Simulation summary

formula & symmetry & system & functional & remark & result & measured \\
\hline
HfTiN2 & P4/mmm, No. 123 & - & rev-vdW-DF2 & - & mean density of states in a window of roughly ±0.2 eV centred on EF 0.400 states/eV per atom; Fermi velocity averaged over the Fermi surface 7.494 10⁵ m/s & - \\
AuSbAsCl & P3m1, No. 156 & at p = 2 GPa & DFT-PBE & - & volume 23 Å^3/atom & - \\
zirconium tetrachloride & P2/c, No. 13 & biaxially strained by -2.4% in the (010) plane & PBE+D3(BJ) & without LO-TO splitting & highest Γ-point phonon frequency 401 cm^-1 & - \\
CoFe2 & Cmmm, No. 65 & - & MACE-MPA-0 (machine-learned potential) & - & volume 12 Å^3/atom & - \\
BaSrInTaO6 & F-43m & - & SevenNet-l3i5 (machine-learned potential) & - & volume 14 Å^3/atom & - \\
SbGaSe2Te & - & sheet, +1% biaxial strain in its plane & DFT-PBEsol & doubtful & ionization energy 4.5 eV & - \\
magnesium metastannate & R32, No. 155 & - & PBE0@PBE & - & calculated Eg 4.7 eV & MgSnO3 (phase not stated): optical gap = 3.38 eV (film, direct allowed, spray-deposited from 1:1 Mg:Sn solution, annealed at 500 C, Tauc plot) \\
Pt4S2SeTe5 & P3m1, No. 156 & - & DFT (r2SCAN) & doubtful: it includes the strain energy of another functional's geometry & E_form 0.0 eV per atom & - \\
TlAl2P3 & I-4m2 & - & DFT (LDA) & - & Debye characteristic temperature from elastic data 357.6 K & - \\
carbon dioxide & Fd-3m, No. 227 & - & revPBE & - & volume 11 Å^3/atom & CO2 (Pa-3): volume = 14.82 Å³/atom (150 K, diffraction) \\
Zn3S2Se & C222, No. 21 & +1.2% strain applied along the [010] axis & HSE06@PBE & - & calculated Eg (direct) 1.915 eV & - \\
Mn2SSe & C2/m, No. 12 & +1.6% strain applied along the [001] axis & DFT (LDA) & - & largest atomic spin magnetic moment 3.870 μ_B; hole effective mass (harmonic mean over directions) 0.217 m₀ & - \\
gamma-nickel orthosilicate & - & non-spin-polarized & DFT (r2SCAN) & doubtful: it includes the strain energy of another functional's geometry & total energy relative to the FM-initialised calculation 1620 meV per Ni atom & - \\
BaScIr6Si4 & P6/mmm, No. 191 & - & PET-OMAD-S (machine-learned potential) & - & min. optical phonon freq. at Γ (imag. as negative) -82.55 cm^-1 & - \\
TaSi5C5Sn & P3, No. 143 & +1.5% strain applied along the [11-20] axis & DFT-PBEsol & - & calculated Eg 0.0 eV & - \\
NiGa2Te4 & P-42m & - & SCAN & doubtful: it includes the strain energy of another functional's geometry & E_form -0.2 eV per atom & - \\
2H-lead iodide & - & biaxially strained by -3% in the (0001) plane & rev-vdW-DF2 & - & min. optical phonon freq. at Γ (imag. as negative) 64.73 cm^-1 & - \\
Ti2VMoSi4 & Pmm2 & - & PET-OMAD-S (machine-learned potential) & doubtful: it relaxed to a cell whose proportions differ from the given one's by over 8% & volume 14 Å^3/atom & - \\
MgAl2TiO6 & P4/mmm, No. 123 & - & AM05 & - & calculated Eg (direct) 0.976 eV & - \\
NbW2CN2 & C2, No. 5 & - & DFT-PBEsol & - & mean density of states in a window of roughly ±0.2 eV centred on EF 0.299 states/eV per atom & - \\
Ni4TiSiO8 & F-43m & +1.6% uniaxial strain along [001] & DFT-PBEsol & - & calculated Eg 0.7 eV & - \\
LaBiSc2O6 & I-42m, No. 121 & - & SevenNet-l3i5 (machine-learned potential) & - & min. optical phonon freq. at Γ (imag. as negative) -179.8 cm^-1 & - \\
Mo4Se3Te5 & Pm & +1% uniaxial strain along [010] & rVV10 & - & lattice parameter a 6.252 Å; unit-cell parameter b 3.499 Å; unit-cell parameter c 13.63 Å; ρ 7.015 g/cm3; nearest-neighbor distance averaged over all atoms 2.699 Å; shortest Te nearest-neighbour distance 2.737 Å & - \\
Pb5STe4 & I4/mmm, No. 139 & at p = 1.5 GPa & DFT-PBE & - & volume 33 Å^3/atom & - \\